Simulation summary

intermetallic PtLi3 (Pmmm) by TPSS -> cell volume per atom 14.7 Å3/atom
ZrPt2SSe5 (P3m1), [0001] axis strained uniaxially by +2.25% by optB88-vdW -> cell volume per atom 23.3 Å3/atom
NaLi2MoF6 (R-3) by r2SCAN -> cell volume per atom 11.9 Å3/atom
cesium zinc fluoride Cs2ZnF5 (P4/mmm), under biaxial strain of -2% in the (001) plane by MACE-MPA-0 (machine-learned potential) -> cell volume per atom 24.1 Å3/atom
AcLuSe3 (Cmcm) by OFR2 -> cell volume per atom 27.1 Å3/atom
K2AuBr2Cl2 (Cmmm) by r2SCAN -> cell volume per atom 31.6 Å3/atom
ScPdCu2Ni2 (Imm2) by HSEsol -> cell volume per atom 12.7 Å3/atom
HgZn3S2Te2 (P3m1) by WC -> cell volume per atom 24.7 Å3/atom
strontium aluminum hydride SrAl2H2 (P-3m1) by r2SCAN -> cell volume per atom 16.9 Å3/atom; vs expt.: volume 16.75 Å³/atom (diffraction)
bismuth sulfide Bi2S3 (C2/c) by r2SCAN+D3(BJ) -> cell volume per atom 27.3 Å3/atom; vs expt.: Bi2S3 (Pnma): volume 25.35 Å³/atom (diffraction)
silver tantalum niobium sulfide Ag6TaNbS8 (P-4m2) by PBEsol -> cell volume per atom 26.3 Å3/atom
In4PSb3 (R3m) by PET-OMAD-S (machine-learned potential) -> cell volume per atom 32.2 Å3/atom
intermetallic Ag2CuZn (P4mm) by HSE06 -> cell volume per atom 15.4 Å3/atom
intermetallic AlAgZn (P-6m2) by PBEsol -> cell volume per atom 16.0 Å3/atom
intermetallic Ta8In (I4/mmm) by r2SCAN+SOC -> cell volume per atom 18.4 Å3/atom
intermetallic Ti2NbZn (Fm-3m) by PET-OMat-S (machine-learned potential) -> cell volume per atom 16.5 Å3/atom
intermetallic Pt5InGa (P4/mmm) by AM05 -> cell volume per atom 16.1 Å3/atom
ZrNb2 (Cmcm) by HSE06 -> cell volume per atom 19.5 Å3/atom
orthorhombic RuB2 by HISS -> cell volume per atom 8.7 Å3/atom; vs expt.: volume 8.97 Å³/atom (diffraction)
lutetium rhodium fluoride LuRhF6 (R-3) by BLYP -> cell volume per atom 15.5 Å3/atom
indium oxide In2O3 (P63/mmc), at 6 GPa by r2SCAN -> cell volume per atom 13.0 Å3/atom; vs expt.: In2O3 (R-3c) at ambient pressure: volume 12.61 Å³/atom (diffraction)
titanium telluride Ti2Te (P63/mmc) by HISS+SOC -> cell volume per atom 19.5 Å3/atom
intermetallic TiIrAgCu (F-43m) by PET-OMAD-S (machine-learned potential) -> cell volume per atom 14.3 Å3/atom
zirconium rhodium copper silicide ZrRhCuSi2 (I-4m2) by BEEF-vdW -> cell volume per atom 15.0 Å3/atom
Ca4S3Se (Pm-3m) by PBEsol -> cell volume per atom 23.1 Å3/atom
SnPo (F-43m) by HSE06 -> cell volume per atom 48.6 Å3/atom
HfPd5 (Cmmm) by rev-vdW-DF2 -> cell volume per atom 15.7 Å3/atom
intermetallic Lu3AgGa2 (P4/mmm) by HSE06 -> cell volume per atom 22.0 Å3/atom
lanthanum cobalt boride LaCo2B2 (I4/mmm) by SG4 -> cell volume per atom 12.8 Å3/atom
potassium gallium hydride KGaH2 (Cmcm) by r2SCAN -> cell volume per atom 18.0 Å3/atom
intermetallic CaYAuAg (F-43m) by rev-vdW-DF2 -> cell volume per atom 23.2 Å3/atom
hafnium zirconium tin sulfide HfZrSn2S8 (I-4m2) by PBEsol -> cell volume per atom 23.2 Å3/atom